First-principles data

formula, symmetry, case, functional, remark, result, observed
WLiAgO4, I-4, -, TASK, doubtful, CBM effective mass 1.00 m_e, -
Ni7Nb, Fm-3m, -, PBEsol, -, D_calc 9.365 g/cm^3; average nearest-neighbour interatomic distance 2.509 angstrom; unit-cell parameter a 7.096 angstrom; mean distance d_avg of the 12 nearest atoms from the Ni site 2.509 angstrom, -
CoAg2SiTe4, I-42m, "+2.4% biaxial strain in the (001) plane, other dimensions held", PBEsol+DMFT, -, largest persistent d-electron local moment in the paramagnet 1.947 Bohr magnetons; maximum short-time (τ = 0) d-shell moment 2.031 Bohr magnetons, -
EuGe2-type barium disilicide, -, +1.6% uniaxial strain along [11-20], HSE06, -, calculated band-gap energy 0.00 eV, unstrained BaSi2 (Pnma): band gap 1.3 eV
GaNiCr4C2, P-6m2, -0.75% uniaxial strain along [11-20], PBEsol, -, density of states within about 0.2 eV of the Fermi energy 1.015 states/eV per atom; strain energy 0.622 meV per atom; tension-positive uniaxial stress -2.395 GPa, -
RhGdP, I41md, -, r2SCAN, -, mean atomic volume 18.8 Å³ per atom, -
hafnium disulfide, P63/mmc, -, r2SCAN+D3(BJ), -, formation energy per atom -1.65 eV/atom, -
Nb3W6Mo2, C2/m, -, HSE06, -, formation energy per atom -0.07 eV/atom, -
Ni7Pd, P-6m2, -, HISS, -, density of states within about 0.2 eV of the Fermi energy 0.254 states/eV per atom; spin polarisation of the electronic states near the Fermi level -25.70 %; largest single-site spin moment (m_max) 0.943 Bohr magnetons, -
TlGaSTe, P3m1, "+3% biaxial strain in the (0001) plane, other dimensions held", r2SCAN+D3(BJ), -, average nearest-neighbour interatomic distance 2.633 angstrom; minimum first-shell distance around Tl 2.621 angstrom; longest Tl–neighbour distance in the first coordination sphere 2.859 angstrom, -
Sc3Ni2Zn, P4/mmm, -, PBEsol+DMFT, -, calculated band-gap energy 0.00 eV, -
Co2Pd5SiGe3, P3m1, -, PBEsol, -, density of states within about 0.4 eV of the Fermi energy 0.570 states/eV per atom, -
NaKPH, P3m1, +1.5% uniaxial strain along [11-20], BEEF-vdW, -, hole eff. mass (directional harmonic avg.) 1.176 m_e; strain energy 0.529 meV per atom; tension-positive uniaxial stress 0.514 GPa, -
Fe3InCd2, P4/mmm, -, r2SCAN, -, softest optical mode frequency at q = 0 (negative if unstable) 41.63 cm⁻¹, -
MoWS4, -, freestanding sheet, r2SCAN, -, formation energy per atom -0.94 eV/atom, -
HgK4P2, R-3m, +1% biaxial strain in the (11-20) plane, r2SCAN, -, mean atomic volume 36.3 Å³ per atom, unstrained HgK4P2 (R-3m): volume 35.78 Å³/atom (diffraction)